| Crystal | Space group | Case | Method | Remark | Result | lab value |
|---|---|---|---|---|---|---|
| ordered CsK₀.₅Rb₀.₅AgP | Pm, monoclinic | - | DFT-r2SCAN | - | static εr 11.2 | - |
| Sr₂Ge | Fm3̄m, cubic | uniaxially strained by -1% along [111] | DFT (LDA) | - | computed minimum direct energy gap 0.186 eV | - |
| BaLaAgS₃ | Cmcm, orthorhombic | uniaxially strained by -3% along [001] | DFT-r2SCAN | without LO-TO splitting | ω_max(Γ) 288 1/cm | - |
| Ir | R-3m | - | DFT-HSE06 | - | near-Fermi-level density of states (DOS, window half-width ≈ 0.2 eV) 0.812 states/eV per atom; mean Fermi speed 6.648 10⁵ m/s | - |
| Sr₂AgCd | Amm2, orthorhombic | - | DFT-r2SCAN | - | D_calc 4.865 g/cm³; mean nearest-neighbour (NN) spacing 3.172 Å; a-axis length 4.767 Å; lattice constant b 4.621 Å; length of lattice vector c 12.26 Å; mean distance between the cadmium site and the 2 closest atoms 2.900 Å | - |
| CrAsSiO | P4/nmm, tetragonal | - | PBEsol+SOC | doubtful | near-Fermi-level density of states (DOS, window half-width ≈ 0.2 eV) 0.288 states/eV per atom | - |
| Hf3S5Se | R3 | - | DD-PBE0 | - | computed minimum direct energy gap 2.263 eV | Hf3S5Se (alloy, P-3m1): band gap = 1.73 eV (300 K, optical absorption edge) |
| Ti₂RuNiAl₂ | P6̄m2, hexagonal | - | DFT-PBEsol | - | elastic modulus C33 240.7 GPa; elastic modulus C44 26.52 GPa; direction-averaged Drude plasma frequency 3.896 eV; bare in-plane plasma frequency ωp,ab 3.631 eV; intraband plasma frequency ωp (E ∥ c) 4.377 eV; product of resistivity and electron mean free path, averaged over directions 11.25 10⁻¹⁶ Ω m² | - |
| MgScCu₂ | Fm3̄m, cubic | -1% equibiaxial strain in (111) | DFT-PBEsol | - | near-Fermi-level density of states (DOS, window half-width ≈ 0.2 eV) 0.673 states/eV per atom; mean Fermi speed 4.939 10⁵ m/s; strain energy per atom 1.874 meV per atom; average in-plane normal stress (+ tensile, − compressive) -1.925 GPa | - |
| 4H-Ag | - | +2% equibiaxial strain in (0001) | DFT-r2SCAN | - | near-Fermi-level density of states (DOS, window half-width ≈ 0.2 eV) 0.266 states/eV per atom; mean Fermi speed 14.19 10⁵ m/s; average in-plane normal stress (+ tensile, − compressive) 3.194 GPa | - |
| Hf₂Ti₂P | P3̄m1, trigonal | - | DFT-r2SCAN | - | average volume per atom 19.2 Å³ per atom | - |
| ordered Mg₀.₂Zn₀.₈S₀.₂Se₀.₈ | I4̄m2, tetragonal | - | r²SCAN+rVV10 | - | harmonic average of the effective mass of holes over crystal directions 0.361 m0 | - |